First-principles data

Crystal	Functional	Volume [Å³/atom]	experiment
eta′-Cu6Sn5	HSE06+D3	16.9	volume = 17.78 Å³/atom (diffraction)